Calculations on Ta2CoZn in P4/mmm with r²SCAN yield a volume per atom of 14.8 Å3/atom.

Calculations on IrGe2 in Fm-3m with BLYP yield a volume per atom of 19.0 Å3/atom.

With PET-OMat-S (machine-learned potential), we obtain for hafnium titanate in Cmmm a volume per atom of 11.7 Å3/atom.

Calculations on Ge4SeTe3 in Pm (+1.6% uniaxial strain along [100]) with r²SCAN+rVV10 yield a volume per atom of 26.9 Å3/atom.

Calculations on Nb2Ti in Cmcm (-1% biaxial strain in the (100) plane) with HSE yield a volume per atom of 17.3 Å3/atom.

Calculations on O1-NiO2 in P-3m1 (+1.6% uniaxial strain along [1-100]) with r²SCAN+rVV10 yield a volume per atom of 9.6 Å3/atom.

Calculations on SnSi8C in R3m with DFT-LDA yield a volume per atom of 18.7 Å3/atom.

With PET-OMAD-S (machine-learned potential), we obtain for HgKRbSb in P-3m1 a volume per atom of 36.3 Å3/atom.

With GGA-PBEsol, we obtain for Ag4FeSc5 in P4/mmm a volume per atom of 18.3 Å3/atom.

With r²SCAN, we obtain for Ge5C3 in P-4m2 a volume per atom of 15.0 Å3/atom.

With r²SCAN+D3(BJ), we obtain for C2N2Te in Cmce (at 3 GPa) a volume per atom of 18.3 Å3/atom.

With HSE, we obtain for AgCd2AlSe4 in I-42m a volume per atom of 26.8 Å3/atom.

Calculations on Si2H2Cl4 in P21/c (at 3 GPa) with HSE06+D3 yield a volume per atom of 19.5 Å3/atom.

With MACE-MPA-0 (machine-learned potential), we obtain for VTaTi2Ge2 in Immm a volume per atom of 16.1 Å3/atom.

Calculations on C6H16O14 in P-1 (at 8 GPa) with MACE-MPA-0+D3(BJ) (machine-learned potential) yield a volume per atom of 6.7 Å3/atom. Experiment gives C6H16O14 (P-1) at ambient pressure a volume of 7.50 Å³/atom (295 K, diffraction).

Calculations on AlCo2Ti in P4/mmm with HSE yield a volume per atom of 12.0 Å3/atom.

With PET-OMat-S (machine-learned potential), we obtain for Zn7STe6 in I-4m2 a volume per atom of 28.1 Å3/atom.

With PET-OMat-S (machine-learned potential), we obtain for NbBaB4 in P6/mmm a volume per atom of 12.1 Å3/atom.

With GGA-PBEsol, we obtain for Al2Pd5U in I4/mmm (+2.25% biaxial strain in the (110) plane) a volume per atom of 16.0 Å3/atom.

Calculations on GaRu4Ge3 in R3 with SevenNet-l3i5 (machine-learned potential) yield a volume per atom of 14.7 Å3/atom.

Calculations on Ga2AuAgSm in P4/nmm with rVV10+U yield a volume per atom of 22.5 Å3/atom.

With CHGNet 0.3.0 (machine-learned potential), we obtain for CsCl-type AuTi (at 7.5 GPa) a volume per atom of 16.4 Å3/atom. Measurements on AuTi (Pm-3m) at ambient pressure find a volume of 17.23 Å³/atom (diffraction).

Calculations on Zr3HfSi8 in P-1 with GGA-PBEsol yield a volume per atom of 16.2 Å3/atom.

With HSE, we obtain for Hg3BeS4 in P-43m a volume per atom of 22.5 Å3/atom.

With SCAN, we obtain for ruthenium(IV) oxide in P42/mnm a volume per atom of 10.4 Å3/atom. In the lab, RuO2 (P42/mnm) shows a volume of 10.45 Å³/atom (diffraction).

With optB88-vdW, we obtain for Pt6TaGe in P4/mmm a volume per atom of 16.0 Å3/atom.

With MACE-MPA-0 (machine-learned potential), we obtain for Ni8AuPdV2 in P-4m2 a volume per atom of 12.3 Å3/atom.

With r²SCAN, we obtain for CoPrSi in P4/nmm (remark: doubtful) a volume per atom of 19.0 Å3/atom.

With HSE, we obtain for Ni3PdTi2HfP4 in Pm (+2% biaxial strain in the (001) plane) a volume per atom of 14.4 Å3/atom.

With HSE, we obtain for zinc-blende BeS in F-43m a volume per atom of 14.3 Å3/atom.

Calculations on In6TeSe2S3 in P3m1 (-1% uniaxial strain along [11-20]) with HSE06+D3 yield a volume per atom of 29.4 Å3/atom.

With r²SCAN, we obtain for Mo4Ti3 in I4/mmm (at 2.5 GPa) a volume per atom of 15.8 Å3/atom.